DFT results

AlGaSb2 (P-4m2) | DFT-PBEsol | V/N 28.8 Å^3/atom
AsIn3PSb (Cm), -1.2% isotropic strain within the (001) plane | DFT-PBEsol | computed band-gap energy 0.00 eV
ordered Hf0.5Zr0.5O2 (P-4m2), +0.8% isotropic strain within the (001) plane | DFT-PBEsol | V/N 11.1 Å^3/atom
CdMgSSe (P3m1) | DFT-PBE | crystal density 3.898 g/cm^3 | mean distance to the closest neighbouring atom 2.555 Å | lattice parameter a 4.212 Å | cell length c 6.871 Å | mean bond length between the Cd site and its 4 nearest neighbours 2.624 Å
Ag2AsO3F (C2/c), -4.5% uniaxial strain along [100] | DFT-PBEsol | E(ε) − E(0) 2.594 meV atom⁻¹ | applied uniaxial stress (σ > 0 for tension) -1.114 GPa
Pb2ZrNbO6 (lead zirconium niobium oxide) (P4/mmm) | SevenNet-l3i5 (machine-learned potential) | K0 152 GPa
MgMnSSe (R3m) | DFT-r2SCAN (remark: not the ground state) | hole effective mass mh* harmonically averaged over directions 0.607 m_e | maximum local spin moment 4.373 μ_B
BaAg2TiSe4 (barium silver titanium selenide) (I222), -1% isotropic strain within the (010) plane | DFT-PBEsol | V/N 25.8 Å^3/atom
YIn3Si2 (yttrium indium silicide) (P6/mmm) | PET-OMat-S (machine-learned potential) | V/N 24.2 Å^3/atom
Fe3Ni3Se8 (iron nickel selenide) (C2/m) | DFT-r2SCAN (remark: doubtful: it includes the strain energy of another functional's geometry) | ΔHf -0.18 eV per atom
H12CuSnN2O6 (P-1), -3% biaxial strain in the (100) plane | MS2 | hole effective mass mh* harmonically averaged over directions 2.334 m_e | maximum local spin moment 0.690 μ_B
wurtzite GaN (P63mc), +2.4% isotropic strain within the (11-20) plane | GFN1-xTB (tight binding) | V/N 13.4 Å^3/atom; vs lab value: unstrained GaN (P63mc): volume 11.52 Å³/atom (diffraction)
ordered InP0.5As0.5 (P-4m2) | DFT-PBEsol | lowest optical-branch frequency at the BZ center (negative for an imaginary mode) 55.81 cm^-1
β-Si2Sr (I41/amd), -1.5% isotropic strain within the (110) plane | DFT-PBE | strain perpendicular to the (110) plane 0.832 %
BrSbSn (P3m1) | DFT (LDA) | avg. Fermi velocity vF 4.336 10⁵ m/s
LiAg2CrF6 (P21/c) | PBE+U | ΔHf -2.36 eV per atom
SnMgO2 (tin magnesium oxide), isolated sheet, in-plane εxx = εyy = -1% | DFT-PBE | IP 5.03 eV
Ba4HfO12Ti2Zr (Amm2) | PBE+U | computed band-gap energy 2.67 eV
ordered Ta1.5Nb0.5O5 (Pmm2) | DFT-PBE | V/N 12.7 Å^3/atom
ilmenite-type ZnGeO3 (R-3), +1% biaxial strain in the (10-10) plane, other dimensions held | PET-OMAD-S (machine-learned potential) | E(ε) − E(0) 2.393 meV atom⁻¹ | mean in-plane normal stress in the tension-positive convention 3.790 GPa
cubic O2Ti (Fm-3m) | RPBE | hole effective mass mh* harmonically averaged over directions 0.574 m_e; vs lab value: O2Ti (anatase, I41/amd): hole mass 0.8 m_e
MgZnAl4O8 (F-43m), +0.75% biaxial strain in the (001) plane | DFT-PBE (remark: doubtful) | hole effective mass mh* harmonically averaged over directions 1.060 m_e
Hf2Nb2CrN5 (hafnium niobium chromium nitride) (I4/mmm) | DFT-PBEsol | magnetization M 0.22 Bohr magnetons per atom
O2Si (P6322), external pressure of 4 GPa | DFT-PBE | relative change in volume ΔV/V0 -9.462 %
B5N6Sc (P3m1), fixed AlB5N6 cell | rev-vdW-DF2 | computed band-gap energy 0.00 eV
FeNi2O6Te (R3), +2% isotropic strain within the (0001) plane | DFT-PBE (remark: not the ground state) | strain perpendicular to the (0001) plane -1.930 %
defect chalcopyrite In2Se4Zn, -2% isotropic strain within the (001) plane | PBE+D3(BJ) | computed band-gap energy 0.97 eV; vs lab value: unstrained In2Se4Zn (I-4): band gap 1.82 eV
Ge2O8TiZr (Immm) | DFT (LDA) | computed minimum direct band gap 1.245 eV
ordered NbAs0.5P0.5 (Pc), -1% uniaxial strain parallel to [100] | DFT-r2SCAN | longest As bond length in the first coordination shell 2.608 Å | average transverse strain 0.222 %
Ca3PbF8 (calcium lead fluoride) (Cmmm) | HSE06@PBE | computed minimum direct band gap 6.454 eV
B2NP (P-6m2) | DFT (LDA) (remark: without LO-TO splitting) | highest optical phonon frequency at Γ 1378 cm^-1
Ga3InN3Sb (Pmm2) | PET-OMat-S (machine-learned potential) | V/N 16.0 Å^3/atom